DFT results

monoclinic Ga₃BNAs₃ (space group #8) was studied in mBEEF (remark: doubtful: it includes the strain energy of another functional's geometry), where its E_f equals -0.12 eV atom⁻¹.
Within DFT (LDA), monoclinic ordered Sn₀.₅Si₁.₅GeC (space group #6) is found to have a density of electronic states g(E) within roughly 0.4 eV on either side of the Fermi level of 0.079 states/eV per atom.
Within DFT (r2SCAN), the (112̄0) rhombohedral ZnNbF₆ surface (space group #148) (10.5 Å film) is found to have an ionisation energy of 4.11 eV.
B2 potassium fluoride was studied in DFT-PBEsol, where its cell volume per atom equals 16.1 Å3/atom. When KF (Fm-3m) is measured, the volume is 19.11 Å³/atom (diffraction).